| crystal | symmetry | measured | theory | volume [Å³ per atom] |
|---|---|---|---|---|
| cubic CuS | F-43m, #216 | CuS (P63/mmc): volume 17.01 Å³/atom (diffraction) | PBEsol | 17 |